Simulation summary

## Sc3In2Al3N8 [Cm]
SCAN results
calculated lowest direct bandgap: 2.300 eV

## HfSnSi2O8 [Pm], (001)-plane biaxial strain: +3%
HSE06@PBE results
calculated lowest direct bandgap: 4.172 eV

## 6H-SiC [P63mc]
GLLB-SC results
calculated lowest direct bandgap: 4.446 eV
experimental value: SiC (cubic, F-43m): smallest direct gap = 6.0 eV (300 K)

## HgCdSeTe [R3m]
PBE0 results
calculated lowest direct bandgap: 0.888 eV

## RbAg3O2 [P-3m1], on the lattice of CsAg3O2
WC results
calculated lowest direct bandgap: 1.367 eV

## CsPbClBr2 [P4/mmm], at 1 GPa
HSE results
calculated lowest direct bandgap: 2.384 eV
experimental value: CsPbClBr2 (alloy, Pnma) at ambient pressure: band gap = 2.59 eV

## wurtzite cadmium telluride [P6_3mc]
r2SCAN0 results
calculated lowest direct bandgap: 2.616 eV
experimental value: CdTe (wurtzite, P63mc): band gap = 1.53 eV (nanostructure, micro-photoluminescence)

## Li4TeSeO8 [Amm2], (001)-plane biaxial strain: +3%, cell clamped out of plane
SCAN results
calculated lowest direct bandgap: 3.036 eV

## BaSrHf2O6 [P4/mmm], (001)-plane biaxial strain: +1.6%
GGA-PBE results
calculated lowest direct bandgap: 3.777 eV

## ScInN2 [R-3m]
HSE03 results
calculated lowest direct bandgap: 3.229 eV

## HfSnO4 [P-4m2]
BLYP results
calculated lowest direct bandgap: 2.013 eV

## WMoS3Te [P3m1]
GW (G0W0 from LDA) results
calculated lowest direct bandgap: 1.617 eV

## Zn2SnSiO6 [R3], (11-20)-plane biaxial strain: +3%
GGA-PBEsol results
calculated lowest direct bandgap: 1.587 eV

## GeSi2N4 [Pm], (001)-plane biaxial strain: -1.5%
HSE06@PBE results
calculated lowest direct bandgap: 5.453 eV

## CdZn3S3Se [R3m]
r²SCAN results
calculated lowest direct bandgap: 2.072 eV

## Ga2Al2SnO8 [C2/m], +2% biaxial strain in the (100) plane
HSE results
calculated lowest direct bandgap: 4.573 eV

## PbGeSi2O8 [P3m1]
GGA-PBE results
calculated lowest direct bandgap: 1.087 eV

## B1 magnesium selenide
LDA results
calculated lowest direct bandgap: 2.346 eV
experimental value: MgSe (zinc blende, F-43m): band gap = 4.05 eV (300 K)

## Ba3Zr2TiO9 [P4/mmm], +1% uniaxial strain along [110]
HSE results
calculated lowest direct bandgap: 3.409 eV

## cubic barium tin oxide [Pm-3m], (111)-plane biaxial strain: +1.5%
GW (G0W0 from PBE) results
calculated lowest direct bandgap: 1.979 eV
experimental value: unstrained BaSnO3 (cubic perovskite, Pm-3m): smallest direct gap = 3.1 eV (single crystal, optical transmission)

## ZrTiCl8 [P2]
LDA results
calculated lowest direct bandgap: 2.432 eV

## M'-LuTaO4 [P2/c]
PBE0@PBE results
calculated lowest direct bandgap: 7.079 eV

## AlBN2 [P-3m1], at 4.5 GPa
HSE06@PBE results
calculated lowest direct bandgap: 2.961 eV

## In3BN4 [Pm]
GGA-PBE results
remark: doubtful: the gap is so narrow that the bands may be crossed or inverted
calculated lowest direct bandgap: 0.086 eV